crystal & symmetry & case & functional & remark & result & experiment \\
\hline
CuNiZr$_{4}$ & P4/mcc & neutral antisite Cu on the Zr sublattice, 24 atoms per supercell & HSEsol & - & N(E) within ~0.4 eV of E$_{F}$ 0.808 states/eV per atom & - \\
C$_{6}$Hf$_{7}$N$_{2}$Ti & Cm & neutral vacant N site (site 1 of 2), 32 atoms per supercell & HSE12s & - & N(E) within ~0.4 eV of E$_{F}$ 0.151 states/eV per atom & - \\
Ga$_{2}$Hf$_{5}$Ir & Fmmm & neutral interstitial Xe, 32 atoms per supercell & MS-B86bl & - & N(E) within ~0.4 eV of E$_{F}$ 0.857 states/eV per atom & - \\
YCoGa & P31m & In substituting for Ga, 1 in 9 & r2SCAN+SOC & doubtful: the cells may differ in a second way, such as a distortion that only some of them made, so their differences needn't come from the stated change & N(E) within ~0.4 eV of E$_{F}$ 0.792 states/eV per atom & - \\
Ni$_{4}$PdSc & F-43m & neutral vacant Sc site, 24 atoms per supercell & r2SCAN+rVV10 & - & N(E) within ~0.4 eV of E$_{F}$ 1.333 states/eV per atom & - \\
Fe$_{4}$HfPd & F-43m & neutral antisite Hf on the Fe sublattice, 24 atoms per supercell & HSE12s & - & N(E) within ~0.4 eV of E$_{F}$ 0.374 states/eV per atom; spin polarization near the Fermi level -26.93 %; net spin magnetisation per cell 43.37 μB; maximum local spin moment 3.375 μB & - \\
Ca2HfIr3 & P63/mmc & W substituting for Hf, 16.7% W & HSE12s & - & N(E) within ~0.4 eV of E$_{F}$ 0.460 states/eV per atom & - \\
GaHfMgRh & F-43m & - & BEEF-vdW & - & N(E) within ~0.4 eV of E$_{F}$ 0.477 states/eV per atom & - \\
FeCo2Si & Fm-3m & - & MS2 & - & N(E) within ~0.4 eV of E$_{F}$ 0.651 states/eV per atom; spin polarization near the Fermi level -50.50 %; maximum local spin moment 2.921 μB & ordered moment = 2.6 μB (L2_1 full Heusler, for Fe, 300 K, XMCD at L2) \\
NaO$_{4}$Pt$_{3}$ & Pm-3n & Sn at the Pt position, substituted fraction x = 1/12 & r2SCAN & - & N(E) within ~0.4 eV of E$_{F}$ 0.127 states/eV per atom & - \\
CoIr$_{3}$ & Pmmm & neutral vacant Ir site (next to 2 Co and 10 Ir), 32 atoms per supercell & r2SCAN & - & N(E) within ~0.4 eV of E$_{F}$ 0.994 states/eV per atom; spin polarization near the Fermi level -13.39 %; net spin magnetisation per cell 17.09 μB; maximum local spin moment 1.992 μB & - \\
L12 Fe$_{3}$Ge & - & - & SCAN & - & N(E) within ~0.4 eV of E$_{F}$ 0.482 states/eV per atom; spin polarization near the Fermi level -1.47 %; maximum local spin moment 2.636 μB & ordered moment = 2.2 μB (for Fe, magnetization and Mossbauer spectroscopy) \\